Task: estimate the r²SCAN+U result for Mg5O2(AsO4)2 [P-1, no. 2].
Answer: calculated smallest direct gap 3.60 eV

Q: What does anisotropic Eliashberg theory in r²SCAN give for Y6Ag2In [Immm, no. 71]?
A: The T_c (anisotropic Eliashberg, r2SCAN) is 0.9 K.

Task: estimate the r²SCAN result for a (010)-oriented KCuScTe3 surface [Cmcm, no. 63].
Answer: E_surf 0.25 J m-2

Task: estimate the r²SCAN+U result for double perovskite Ca2CoTeO6.
Answer: E_f -2.25 eV/atom

Task: estimate the HSE result for Ag2InGaO4 [P-3m1, no. 164].
Answer: largest principal value of the lattice thermal conductivity tensor at 300 K (HSE06, phonon BTE) 16.74 W m⁻¹ K⁻¹

Experiment gives La2O2S (P-3m1) a density of 5.81 g/cm³ (hexagonal).
Task: estimate the r²SCAN result for hexagonal La2O2S [P-3m1, no. 164].
Answer: density ρ 5.72 g/cm3, signed distance to the hull of all other phases (positive above) -121 meV per atom and crystal binding energy relative to isolated atoms 6.75 eV/atom

When Ni2V2O7 (P21/c) is measured, the volume is 11.33 Å³/atom (diffraction).
Task: estimate the r²SCAN result for Ni2V2O7 [P2_1/c, no. 14].
Answer: volume per atom 11.2 Å³ per atom

Task: estimate the G0W0 from r²SCAN (with r²SCAN's spin-orbit coupling added) result for Mg2Ge3O8 [P4332].
Answer: calculated minimum direct band gap (G0W0+SOC) 6.41 eV and calculated energy of the minimum direct gap above E_g in G₀W₀ with SO coupling 0.03 eV

Task: estimate the r²SCAN result for Nb4W2Mo3 [P-3m1].
Answer: density ρ 11.39 g/cm3, signed distance to the hull of all other phases (positive above) 20 meV per atom, crystal binding energy relative to isolated atoms 6.58 eV/atom and density of states at the Fermi level 0.50 per eV per atom

Task: estimate the r²SCAN result for a (10-10)-oriented V6Mo surface [R-3, no. 148].
Answer: E_surf 2.85 J m-2

Task: estimate the r²SCAN, with independent particles result for Heusler ScPd2Al [Fm-3m, no. 225].
Answer: extinction coefficient κ of the film at a wavelength of 365 nm 1.59 and refractive index n of the film at 365 nm 2.67

Q: What does Boltzmann equation in the hybrid HSE06+D3, with Te's mass set to 32 give for ThOTe [P4/nmm, no. 129] (temperature: 300, grain: 20, mass of: Te, mass: 32.0) (remark: relaxed again to a c axis 17% shorter than its try's)?
A: The HSE06 Boltzmann-transport mean phonon thermal conductivity at 300 K with mass substitution on one element is 8.60 W m⁻¹ K⁻¹, the maximum directional κ_lat at T = 300 K from the phonon BTE with HSE06 force constants and an artificial mass for one element is 10.49 W m⁻¹ K⁻¹, the smallest eigenvalue of κ_lat (HSE06, phonon BTE, T = 300 K, one element's mass altered) is 4.81 W m⁻¹ K⁻¹, the HSE06 BTE anisotropy factor of κ_lat (max/min over directions) at T = 300 K with the mass of one atomic species changed is 2.18, the isotopically pure κ_lat at 300 K (orientational average, phonon BTE, HSE06, mass substitution on one element) is 8.66 W m⁻¹ K⁻¹ and the mean relative phonon linewidth at 300 K (BTE, HSE06, one element's mass changed) is 1.26 %.